Compound  Space group  Case  measured  Method  Remark  Result
Sn2CuPd2Au  P3m1, no. 156  -0.5% uniaxial strain along [1-100]  -  GAM  -  average DOS within approximately ±0.2 eV of the Fermi level 0.306 states/eV per atom; strain energy per atom 0.135 meV atom⁻¹; applied uniaxial stress (σ > 0 for tension) -0.488 GPa
NiPtBi3  P21/m  +1.5% uniaxial strain along [001]  -  HSE06  -  average DOS within approximately ±0.2 eV of the Fermi level 0.401 states/eV per atom; strain energy per atom 0.409 meV atom⁻¹; applied uniaxial stress (σ > 0 for tension) 0.635 GPa
WV4C4P  R-3m, no. 166  -  -  optB86b-vdW  -  average DOS within approximately ±0.2 eV of the Fermi level 0.743 states/eV per atom
Sn3S  Pmm2, no. 25  +3% biaxial strain in the (001) plane, other dimensions held  -  HSE06  doubtful: the k-mesh, or the interpolation on it, may be too coarse  average DOS within approximately ±0.2 eV of the Fermi level 0.299 states/eV per atom; average v_F 9.942 10⁵ m/s
Cu2MgCaP2  P-3m1, no. 164  -  -  optPBE-vdW  -  average DOS within approximately ±0.2 eV of the Fermi level 0.065 states/eV per atom
B11 CuTi  -  +1.5% shear strain between [110] and [001]  -  HSE12s  -  average DOS within approximately ±0.2 eV of the Fermi level 0.467 states/eV per atom; average v_F 4.397 10⁵ m/s; strain energy per atom 0.843 meV atom⁻¹; stress in shear 1.185 GPa
Nb2MoSe4Te2  P3m1  -  -  vdW-DF  -  average DOS within approximately ±0.2 eV of the Fermi level 0.831 states/eV per atom
Ti4RuAu  P4/mmm  -  -  rMS-RPBEl  -  average DOS within approximately ±0.2 eV of the Fermi level 0.556 states/eV per atom
YNi4Cd  F-43m  -  -  r2SCAN  -  average DOS within approximately ±0.2 eV of the Fermi level 0.663 states/eV per atom
Pt2Pd3Co4  C2/m, no. 12  on the lattice of Co4Pd3Ni2  -  HSE06  -  average DOS within approximately ±0.2 eV of the Fermi level 0.309 states/eV per atom; spin polarization ratio near the Fermi energy -32.82 %; largest single-site spin moment (m_max) 2.304 Bohr magnetons
PtCoMnV  Pmmm, no. 47  -  -  LDA  -  average DOS within approximately ±0.2 eV of the Fermi level 0.652 states/eV per atom; average v_F 3.940 10⁵ m/s; spin polarization ratio near the Fermi energy -8.55 %; largest single-site spin moment (m_max) 1.574 Bohr magnetons; magneto-crystalline anisotropy energy per atom (positive values indicate an easy axis) -0.162 meV atom⁻¹; magnetocrystalline anisotropy energy per unit volume (positive values favor an easy axis) -2.216 MJ/m³
WVTa2N4  P3m1, no. 156  -  -  r2SCAN+rVV10  -  average DOS within approximately ±0.2 eV of the Fermi level 0.244 states/eV per atom
Ga4Mn  Im-3m, no. 229  +1.5% shear strain between [110] and [001]  unstrained Ga4Mn (cubic PtHg4 type, Im-3m): ordered moment = 0.8 μB (for Mn, 1.5 K, neutron powder diffraction)  r2SCAN  not the ground state  average DOS within approximately ±0.2 eV of the Fermi level 0.281 states/eV per atom; spin polarization ratio near the Fermi energy 68.26 %; largest single-site spin moment (m_max) 1.146 Bohr magnetons; strain energy per atom 0.858 meV atom⁻¹; stress in shear 1.077 GPa
Sn2InNi4Sb  Pmm2, no. 25  -  -  AM05  -  average DOS within approximately ±0.2 eV of the Fermi level 0.512 states/eV per atom
orthorhombic FeB4  -  -  -  M11-L  -  average DOS within approximately ±0.2 eV of the Fermi level 0.324 states/eV per atom
CoPuC2  Amm2, no. 38  +0.75% biaxial strain in the (001) plane  -  PBEsol+SOC  -  average DOS within approximately ±0.2 eV of the Fermi level 1.427 states/eV per atom; largest single-site spin moment (m_max) 4.302 Bohr magnetons; maximum absolute site-resolved orbital moment m_orb 2.524 Bohr magnetons
SnCdSeTe  R3m  -  -  TASK  -  average DOS within approximately ±0.2 eV of the Fermi level 0.043 states/eV per atom
Ti2NbGa2  P4/mbm  -  -  r2SCAN  -  average DOS within approximately ±0.2 eV of the Fermi level 0.921 states/eV per atom; polycrystalline shear modulus in the Voigt-Reuss-Hill approximation 63.61 GPa; Young's modulus E in the Hill approximation 165.8 GPa; single-crystal elastic constant C11 248.2 GPa; single-crystal elastic constant C12 80.43 GPa; single-crystal elastic constant C13 126.2 GPa
TaMoIr6  P-6m2  -  -  r2SCAN  -  average DOS within approximately ±0.2 eV of the Fermi level 0.462 states/eV per atom
Al6RuCo  R3m, no. 160  -  -  r2SCAN  -  average DOS within approximately ±0.2 eV of the Fermi level 0.471 states/eV per atom; spin polarization ratio near the Fermi energy -24.92 %; largest single-site spin moment (m_max) 1.672 Bohr magnetons
MnPt3Fe4  Pmmm, no. 47  -  -  v2-sregTM  -  average DOS within approximately ±0.2 eV of the Fermi level 0.752 states/eV per atom; spin polarization ratio near the Fermi energy -48.39 %; largest single-site spin moment (m_max) 3.509 Bohr magnetons
CuPd7  I4/mmm, no. 139  -  -  PBEsol  -  average DOS within approximately ±0.2 eV of the Fermi level 1.514 states/eV per atom; polycrystalline shear modulus in the Voigt-Reuss-Hill approximation 60.13 GPa; Young's modulus E in the Hill approximation 164.0 GPa; single-crystal elastic constant C11 248.1 GPa; single-crystal elastic constant C12 177.9 GPa; single-crystal elastic constant C13 176.6 GPa
AlTa5  Cmmm, no. 65  -  -  r2SCAN  -  average DOS within approximately ±0.2 eV of the Fermi level 0.943 states/eV per atom
Co3Ir  Imm2, no. 44  +1.6% biaxial strain in the (001) plane, other dimensions held  -  HSE06  -  average DOS within approximately ±0.2 eV of the Fermi level 0.348 states/eV per atom; spin polarization ratio near the Fermi energy -21.91 %; largest single-site spin moment (m_max) 2.141 Bohr magnetons